PET-OMat-S (machine-learned potential) run on Y5CoHg4 (space group P4/mmm), at 0.5 GPa finished: volume per atom = 24.3 Å³ per atom
SevenNet-l3i5 (machine-learned potential) run on Ni2TaP2 (space group P-3m1) finished: K0 = 178 GPa
r²SCAN run on GaBiCa2S5 (space group Cmc21), at 6 GPa finished: length of lattice vector a = 3.770 Å, lattice parameter b = 16.94 Å, lattice parameter c = 11.71 Å, volumetric mass density = 4.610 g/cm3, mean NN distance = 2.501 Å, ⟨d⟩ from the Ga site to its 5 NNs = 2.489 Å
GGA-PBEsol run on LuPt5 (space group P6/mmm) finished: E_f = -0.59 eV per atom
HSE run on CrVHf4N4 (space group Cm) finished: average DOS within approximately ±0.2 eV of the Fermi level = 0.217 states/eV per atom
r2SCAN+D3(BJ) run on ReMo3S6Te2 (space group Imm2), under biaxial strain of -1.5% in the (010) plane finished: average DOS within approximately ±0.4 eV of the Fermi level = 0.251 states/eV per atom, ΔE vs. the undeformed cell = 5.870 meV per atom, mean in-plane stress σ∥ (positive = tensile) = -3.202 GPa
LDA run on Au3Ir (space group Pm-3m) finished: average DOS within approximately ±0.2 eV of the Fermi level = 0.718 states/eV per atom, average electron speed at the Fermi level = 3.888 10⁵ m/s, Voigt–Reuss–Hill shear modulus = 41.34 GPa, Hill-averaged Young's modulus = 117.4 GPa, elastic stiffness coefficient c11 = 264.5 GPa, elastic stiffness coefficient c12 = 233.4 GPa
MACE-MPA-0 (machine-learned potential) run on NbAlLu2O7 (space group Cm) (remark: without LO-TO splitting) finished: ω_max(Γ) = 889 cm⁻¹
SevenNet-l3i5 (machine-learned potential) run on Sc3GaN3As (space group P3m1) (remark: doubtful: it relaxed to a cell whose proportions differ from the given one's by over 8%) finished: volume per atom = 16.3 Å³ per atom
GGA-PBEsol run on rock salt YS (space group Fm-3m) finished: K0 = 104 GPa [measured: bulk modulus = 96.9 GPa (single crystal, sound velocity at 30 MHz)]
GGA-PBEsol run on Pb3PtBa (space group I4mm) finished: lowest ω_opt(Γ) (< 0 if imaginary) = 38.98 cm⁻¹
B3LYP run on TaAgO3 (space group Pm-3m), at the lattice parameters of KTaO3 finished: calculated E_gap = 3.67 eV
r²SCAN run on HgSe (space group P3221), uniaxially strained by +2.4% along [1-100], zero transverse strain (remark: doubtful: two programs disagree under PBEsol) finished: directionally averaged hole effective mass (harmonic mean) = 1.069 m_e [measured: unstrained HgSe (zinc blende, F-43m): hole mass = 0.78 m_e]
r²SCAN run on Ni2UP2 (space group I4/mmm), uniaxial strain ε = +0.75% along [110] finished: calculated E_gap = 0.00 eV
HSE run on ScFeO3 (space group R-3c) finished: largest local spin magnetic moment μ_spin = 4.251 μ_B [measured: ScFeO3 (R3c): ordered moment = 3.71 μB (for Fe, 5 K, neutron powder diffraction)]
rVV10 run on Te4As3PS2 (space group Cm) (remark: doubtful: the reference from which the result counts may be unsound) finished: E_f = -0.04 eV per atom
TASK run on OsHBr2Cl4 (space group C2/m) finished: magnetization M = 0.38 μ_B/atom
r²SCAN run on Sc2N (space group P63mc) finished: volume per atom = 16.2 Å³ per atom
GGA-PBEsol run on CuCoO4 (space group I41md) (remark: doubtful) finished: E_f = -0.60 eV per atom
PET-MAD-S 1.6 (machine-learned potential) run on Na2ZnBr2I2 (space group P1) (remark: doubtful: it relaxed to a cell whose proportions differ from the given one's by over 8%) finished: E_f = -1.39 eV per atom
PBEsol+DMFT run on Ti2Si2CrC5 (space group P3m1) finished: largest long-lived d-shell local moment in the paramagnetic state = 1.849 μ_B, max. d-shell μ_inst = 2.454 μ_B
r²SCAN run on MoTa3N2 (space group P-3m1), P-3m1 ordered phase, 25% dissimilar pairs finished: E_f = -0.70 eV per atom
HSE run on NiCo2NbSi5 (space group P3m1) (remark: doubtful: it includes the strain energy of another functional's geometry) finished: E_f = -0.38 eV per atom
MGGAC run on NiCoFe2B4 (space group Amm2), under biaxial strain of +1% in the (010) plane finished: magnetization M = 0.45 μ_B/atom